Computed values

Task: estimate the DFT (r2SCAN) result for LuNbCo2Ge4 in Immm.
Answer: volume 16 Å³ per atom

Task: estimate the r²SCAN with spin-orbit coupling result for trigonal BiSnTe in P-3m1.
Answer: inversion energy by r2SCAN (negative if inverted) -1.02 eV

Q: What does r²SCAN, of the electrons alone, at long wavelengths give for tetragonal Rb2NaBN2 in I4/mmm?
A: The refractive index is 1.772 and the birefringence is 0.130.

Task: estimate the r²SCAN+rVV10 result for AgI in Fm-3m.
Answer: volume 28 Å³ per atom
In experiments on AgI (P6mm), the volume is 34.45 Å³/atom (diffraction).

Q: What does DFT (LDA) give for cubic SrPbAlNbO6 in F-43m?
A: The volume is 12 Å³ per atom.

Q: What does hybrid DFT (HSE06) give for BaLa2MgO5 in Immm?
A: The formation energy is -3.1 eV per atom.

Q: What does r²SCAN+U give for orthorhombic K2MgFeF6 in Immm (remark: the magnetic order is undecided)?
A: The magnetic moment is 0.0 μB per atom.

Q: What does BEEF-vdW give for monoclinic KY(CO3)F2 in Pm?
A: The volume is 16 Å³ per atom.

Task: estimate the r²SCAN+rVV10 result for GaSn2Br5 in P-1.
Answer: theoretical Kane energy of the transition across the least direct gap 0.00 eV

Q: What does r²SCAN, for the best-conducting or the mean polarisation give for rhombohedral Li3Cu2S3 in R-3m?
A: The energy of the lowest plasmon for the best-conducting or the mean polarisation is 1.88 eV.

Task: estimate the DFT (r2SCAN) result for Li2TiH6 in P-62m.
Answer: electronic permittivity by r2SCAN 5.83

Task: estimate the r²SCAN+rVV10 result for KAuTe2 in C2/m.
Answer: density 5.65 g/cm³, cohesive energy 2.97 eV/atom and states at Fermi level 0.147 per eV per atom

Q: What does hybrid DFT (HSE06) give for rhombohedral YGeSbO6 in R3?
A: The magnetic moment is 0.0 μB per atom.

Task: estimate the r²SCAN+rVV10 result for GePBr in P3m1.
Answer: density 4.02 g/cm³ and cohesive energy 3.29 eV/atom

Q: What does DFT (r2SCAN) give for Li3La3W2O12 in P1?
A: The formation energy is -2.9 eV per atom.

Task: estimate the r²SCAN+rVV10 result for orthorhombic Ra2ZrSe4 in Pnma.
Answer: theoretical band gap 2.4 eV